CaCuAu (space group C2/m, No. 12)
functional: DFT-r2SCAN
gold electric field gradient (Vzz): 13.6 ×10²¹ V/m²
ηQ(Au): 0.25
Au quadrupolar coupling magnitude: 180 MHz
highest-frequency Au NQR line: 91.0 MHz

V3CrIr4 (space group Cmmm, No. 65)
functional: DFT-r2SCAN
T_Curie: 394 K

GdBi2O4F (space group P4/mmm, No. 123)
functional: r²SCAN + SOC
magnetic anisotropy energy density: 0.045 MJ/m³
magnetocrystalline anisotropy energy: 0.035 meV per magnetic atom

Hf2FeCo (space group P4/mmm)
functional: r²SCAN + SOC
Hf orbital magnetic moment (spin quantization axis along c): -0.029 Bohr magnetons
Fe orbital magnetic moment (spin quantization axis along c): 0.020 Bohr magnetons
μ_orb of Hf (spins ∥ [110]): -0.027 Bohr magnetons

Er on AlGaSb2(001)
functional: r²SCAN with HSE06 band edges
remark: this method failed a lab check: a barrier's change between two contacts on one III–V crystal; this method failed a lab check: a barrier's change between two nitrides or other such compounds on Si or Ge; 4f levels left out
n-type Schottky barrier: 0.01 eV

chalcopyrite-ordered Ga2SbAs, O_As defect
functional: DFT-HSE06
(-1/+1) charge transition level above the VBM: 0.42 eV
(-1/+1) charge transition level below the CBM: 0.64 eV

K2Au(IO3)5 (space group Cmc21)
functional: DFT-r2SCAN
Au quadrupolar coupling magnitude: 206 MHz
highest-frequency Au NQR line: 103 MHz

thortveitite-type scandium pyrogermanate (space group C2/m, No. 12), Sb_Ge defect, growth conditions giving the lowest defect formation energy
functional: r²SCAN with HSE06 band edges
remark: The perfect crystal gains by a distortion that a defect or a carrier set off in another calculation, so it is probably unstable at 0 K, and these numbers are for the undistorted form
defect formation energy E^f for a mid-gap Fermi level: 0.96 eV

LaRhAu2 (space group I4/mmm, No. 139)
functional: DFT-r2SCAN
gold electric field gradient (Vzz): 13.6 ×10²¹ V/m²
ηQ(Au): 0.00
Au quadrupolar coupling magnitude: 180 MHz
highest-frequency Au NQR line: 89.8 MHz

PrLuSe3 (space group Cmcm, No. 63), structure relaxed with r2SCAN+rVV10
functional: G₀W₀@PBE
remark: 4f levels left out
theoretical energy band gap: 1.33 eV
experimental value: band gap 1.56 eV (powder, diffuse reflectance)

Cr2TaSe6 (space group C2/m, No. 12)
functional: r²SCAN + SOC
magnetic anisotropy energy density: 0.021 MJ/m³
magnetocrystalline anisotropy energy: 0.013 meV per magnetic atom

Ir2Zn5 (space group C2/c, No. 15)
functional: DFT-r2SCAN
iridium electric field gradient (Vzz): -9.84 ×10²¹ V/m²
ηQ(Ir): 0.96
Ir quadrupolar coupling magnitude: 194 MHz
highest-frequency Ir NQR line: 111 MHz